HSE03 run on IrPb (space group P63/mmc, #194) finished: electronic DOS in a window of about ±0.2 eV centered on the Fermi energy = 0.361 states/eV per atom, Fermi-surface average of vF = 8.186 10⁵ m/s
PBEsol run on AlCo3Mn2 (space group Cmmm, #65), -0.5% [001] uniaxial strain finished: V/N = 11.1 Å³/atom
PBEsol run on wolframite-type manganese(II) molybdate, (001) biaxial strain, ε = -0.75% finished: maximum site-projected spin moment = 4.115 μ_B, energy difference ΔE with respect to the unstrained lattice = 0.915 meV per atom, half-trace of the in-plane stress tensor (compression negative) = -1.486 GPa
PBEsol run on HfFe4Al8 (space group I4/mmm), at 2.5 GPa finished: magnetic moment per atom = 0.35 μB per atom
HSE06 run on β-stannous selenide finished: computed minimum direct band gap = 0.702 eV, directionally averaged hole effective mass (harmonic mean) = 0.100 m_e; vs measured: SnSe (orthorhombic layered Pmcn, Pnma): smallest direct gap = 1.05 eV (300 K, polarised white-light reflection/transmission); SnSe (orthorhombic, Pnma): hole mass = 0.15 m_e (density-of-states)
GW (G0W0@r²SCAN) run on AgAu3Ga4O8 (space group R-3m, #166), fixed AgAu3In4O8 cell finished: computed band gap = 0.97 eV
rVV10 run on Mo4S2Se3Te3 (space group Pm, #6) finished: GH = 30.20 GPa, E_Hill = 74.81 GPa, VRH Poisson's ratio = 0.239
HSE06 run on Cd2HgSe2Te (space group Cm, #8) finished: computed minimum direct band gap = 0.779 eV
r²SCAN run on CaCuF6 (space group C2/m, #12) finished: electronic DOS in a window of about ±0.2 eV centered on the Fermi energy = 0.226 states/eV per atom, spin polarisation near the Fermi level = 99.98 %, maximum site-projected spin moment = 0.622 μ_B
PBEsol run on BrCuINa (space group P3m1, #156) finished: lowest optical-branch frequency at the BZ center (negative for an imaginary mode) = 29.89 cm⁻¹
MS-PBEl run on CoGe2Ir2PtSi6 (space group Pm, #6), (001) biaxial strain, ε = -3% finished: electronic DOS in a window of about ±0.4 eV centered on the Fermi energy = 0.282 states/eV per atom
CHGNet 0.3.0 (machine-learned potential) run on fcc platinum finished: bulk modulus B0 = 237 GPa; vs measured: bulk modulus = 278.3 GPa (300 K)
HSE06+D3 run on Sb4S3Se2Te (space group P3m1), +1.5% uniaxial strain along [1-100], other dimensions held finished: computed minimum direct band gap = 0.777 eV, energy difference ΔE with respect to the unstrained lattice = 1.350 meV per atom, stress along the uniaxial loading direction (positive for tension) = 1.049 GPa
HSE06 run on Au5CaSi2 (space group Immm, #71), +0.5% [010] uniaxial strain finished: electronic DOS in a window of about ±0.2 eV centered on the Fermi energy = 0.258 states/eV per atom
r²SCAN run on Al2LaO6Sc (space group R32, #155) finished: enthalpy of formation = -3.55 eV/atom
evGW@r²SCAN run on auric chloride (AuCl3) (space group P21/c, #14) finished: computed minimum direct band gap = 4.548 eV
N12 run on CoH6Rb3 (space group Fm-3m, #225) finished: lowest optical-branch frequency at the BZ center (negative for an imaginary mode) = 73.13 cm⁻¹
BEEF-vdW run on Ba2RuS6Sr (space group I4/m, #87) finished: spin polarisation near the Fermi level = -10.63 %, maximum site-projected spin moment = 0.106 μ_B
HSE03 run on Ta2TiW5 (space group Pm, #6) finished: computed band gap = 0.00 eV
r²SCAN run on AlC4HfTa2 (space group P-1, #2) finished: lattice constant a = 3.151 Å, b = 5.454 Å, unit-cell edge length c = 5.489 Å, density = 11.47 g/cm3, mean nearest-neighbour distance = 2.198 Å
HSE06 run on Ge2Sb2Se5 (space group Cm, #8), +1% [100] uniaxial strain (remark: doubtful: the cells may differ in a second way, such as a distortion that only some of them made, so their differences needn't come from the stated change) finished: computed minimum direct band gap = 0.315 eV
WC run on dimanganese nitride (Mn2N) (space group P-31m, #162), magnetic moments in a 120° arrangement finished: electronic DOS in a window of about ±0.2 eV centered on the Fermi energy = 0.923 states/eV per atom, maximum site-projected spin moment = 2.227 μ_B; vs measured: Mn2N (ξ-Fe2N type, Pbcn): ordered moment = 1.4 μB (for Mn, 230 K, neutron diffraction)
PBEsol run on CrO6Sr2Ta (space group I4/m, #87) (remark: not the ground state) finished: V/N = 12.1 Å³/atom
HSE06 run on SiO2 (space group P6322), -3% uniaxial strain along [1-100], other dimensions held finished: average electron effective mass = 0.57 m_e; vs measured: SiO2 (amorphous): electron mass = 0.5 m_e (film, tunnelling effective mass, thermally grown thin oxide, Fowler-Nordheim tunnelling)
PBEsol run on Co4Fe2MnPt2 (space group P3m1, #156), (0001) biaxial strain, ε = -2% finished: relative change in the (0001) interplanar spacing = 1.612 %
PET-OMAD-S (machine-learned potential) run on AsBi3Sb2Y6 (space group C2, #5), +3% [100] uniaxial strain finished: energy difference ΔE with respect to the unstrained lattice = 5.376 meV per atom, stress along the uniaxial loading direction (positive for tension) = 2.080 GPa
PBE0-1/3 run on Bi3SbTe6 (space group R-3m, #166) finished: computed band gap = 1.60 eV
LDA run on Al3Nb4 (space group I4/mmm, #139), (001) biaxial strain, ε = +3% finished: electronic DOS in a window of about ±0.2 eV centered on the Fermi energy = 0.959 states/eV per atom
PBEsol run on AlPo2Tl (space group I4/mcm, #140), (001) biaxial strain, ε = +3% finished: energy difference ΔE with respect to the unstrained lattice = 7.351 meV per atom, half-trace of the in-plane stress tensor (compression negative) = 1.222 GPa
r²SCAN run on Hf12Te3S (space group P1), +1.2% biaxial strain in the (001) plane finished: lattice constant a = 5.538 Å, b = 8.401 Å, unit-cell edge length c = 8.280 Å, density = 12.30 g/cm3, mean nearest-neighbour distance = 2.797 Å, d_min(Hf–first shell) = 2.652 Å
SCAN run on hexagonal WSi2 (space group P6222), +1% uniaxial strain along [0001] finished: median of the optical transition energies = 3.569 eV, energy difference ΔE with respect to the unstrained lattice = 1.409 meV per atom, stress along the uniaxial loading direction (positive for tension) = 3.436 GPa
PBEsol run on La2PO2 (space group I4/mmm) finished: electronic DOS in a window of about ±0.2 eV centered on the Fermi energy = 0.268 states/eV per atom